Task: estimate the optPBE-vdW result for MoCo3 (space group Pmmn, orthorhombic).
Answer: density of states within about 0.2 eV of the Fermi level 0.903 states/eV per atom, spin polarisation near the Fermi level -7.60 % and largest spin moment on one atom 0.792 μB

Task: estimate the HSE06 result for HfCuSn (space group P63mc) (+2% uniaxial strain along [1-100]).
Answer: density of states within about 0.2 eV of the Fermi level 0.223 states/eV per atom, energy relative to the unstrained cell 3.577 meV/atom and uniaxial stress, positive in tension 3.069 GPa

Q: What does HSE06 give for LaRu2GeSi (space group I4mm)?
A: The density of states within about 0.2 eV of the Fermi level is 0.319 states/eV per atom.

Task: estimate the r2SCAN result for Ag2Au (space group I4/mmm).
Answer: density of states within about 0.2 eV of the Fermi level 0.271 states/eV per atom and mean Fermi velocity 12.14 10⁵ m/s

Q: What does vdW-DF-C09 give for ordered NbS0.5Se1.5 (space group P3m1, trigonal)?
A: The density of states within about 0.2 eV of the Fermi level is 0.959 states/eV per atom.

Task: estimate the HSE06 result for C15 NbCr2.
Answer: density of states within about 0.2 eV of the Fermi level 0.551 states/eV per atom

Q: What does rev-vdW-DF2 give for Zr2TaNbGe2 (space group P-4m2, tetragonal)?
A: The density of states within about 0.2 eV of the Fermi level is 0.408 states/eV per atom.

Q: What does LAK give for NbCu3 (space group I4/mmm)?
A: The density of states within about 0.2 eV of the Fermi level is 0.358 states/eV per atom and the mean Fermi velocity is 4.204 10⁵ m/s.

Task: estimate the TPSS result for ZrTe (space group Pnma, orthorhombic) (lattice fixed to that of TiTe).
Answer: density of states within about 0.2 eV of the Fermi level 0.486 states/eV per atom

Task: estimate the PBEsol result for W2VSi2Ge (space group Cmmm, orthorhombic) (lattice fixed to that of Ti2VSi2Ge).
Answer: density of states within about 0.2 eV of the Fermi level 0.670 states/eV per atom, Drude plasma energy (mean over directions) 6.773 eV and resistivity times mean free path, ρλ (mean over directions) 6.751 10⁻¹⁶ Ω m²

Q: What does AM05 give for TaMo4CN4 (space group P3m1, trigonal)?
A: The density of states within about 0.2 eV of the Fermi level is 0.391 states/eV per atom.

Task: estimate the r2SCAN result for delta′-NbN (space group P63/mmc, hexagonal) ([0001] axis strained uniaxially by +0.8%).
Answer: density of states within about 0.2 eV of the Fermi level 0.181 states/eV per atom, mean Fermi velocity 4.322 10⁵ m/s, Drude plasma energy (mean over directions) 2.947 eV, Drude plasma energy (in the basal plane) 2.768 eV, Drude plasma energy (along c) 3.275 eV and resistivity times mean free path, ρλ (mean over directions) 26.73 10⁻¹⁶ Ω m²
In the lab, NbN (Fm-3m) shows a plasma energy of 7.17 eV (film, 295 K, Drude-Lorentz fit to published optical spectra), a plasma energy of 9.15 eV (film, Drude-Lorentz fit to a published dielectric function) and a plasma energy of 8.89 eV (film, Drude-Lorentz fit to a published dielectric function).

Q: What does vdW-DF3-opt2 give for NbAl (space group Cmcm, orthorhombic)?
A: The density of states within about 0.2 eV of the Fermi level is 0.352 states/eV per atom and the mean Fermi velocity is 4.515 10⁵ m/s.

Q: What does LDA give for W5Mo4 (space group I4/mmm, tetragonal) (-3% (100) biaxial strain)?
A: The density of states within about 0.2 eV of the Fermi level is 0.559 states/eV per atom.

Task: estimate the r2SCAN+rVV10 result for α-As (-3% [11-20] uniaxial strain, lateral dimensions fixed).
Answer: density of states within about 0.2 eV of the Fermi level 0.102 states/eV per atom, energy relative to the unstrained cell 9.793 meV/atom and uniaxial stress, positive in tension -4.769 GPa

Task: estimate the AM05 result for MgScGe2 (space group P4/mmm, tetragonal).
Answer: density of states within about 0.2 eV of the Fermi level 0.461 states/eV per atom

Q: What does LAK give for Sr2NiP (space group Amm2, orthorhombic)?
A: The density of states within about 0.2 eV of the Fermi level is 0.707 states/eV per atom and the mean Fermi velocity is 2.342 10⁵ m/s.

Task: estimate the r2SCAN result for CaLaZr2O6 (space group R32, rhombohedral).
Answer: density of states within about 0.2 eV of the Fermi level 0.440 states/eV per atom

Task: estimate the PBEsol result for CeSeH (space group P63/mmc, hexagonal).
Answer: density of states within about 0.2 eV of the Fermi level 2.148 states/eV per atom, spin polarisation near the Fermi level 93.06 % and largest spin moment on one atom 0.796 μB

Q: What does PBEsol give for Ta2Al (space group P-62m, hexagonal)?
A: The density of states within about 0.2 eV of the Fermi level is 0.941 states/eV per atom.

Q: What does r2SCAN+SOC give for YCuSn (space group P63mc, hexagonal)?
A: The density of states within about 0.2 eV of the Fermi level is 0.133 states/eV per atom.

Q: What does N12 give for PbRhF6 (space group R-3, rhombohedral)?
A: The density of states within about 0.2 eV of the Fermi level is 0.855 states/eV per atom, the spin polarisation near the Fermi level is -82.63 % and the largest spin moment on one atom is 0.616 μB.

Task: estimate the LDA result for Hf3NbRh2 (space group P4/mmm, tetragonal).
Answer: density of states within about 0.2 eV of the Fermi level 0.702 states/eV per atom

Task: estimate the PBEsol result for Bi2O2Te (space group I4/mmm, tetragonal) (+0.8% (110) biaxial strain).
Answer: density of states within about 0.2 eV of the Fermi level 0.062 states/eV per atom, energy relative to the unstrained cell 1.204 meV/atom and mean in-plane stress, positive in tension 1.177 GPa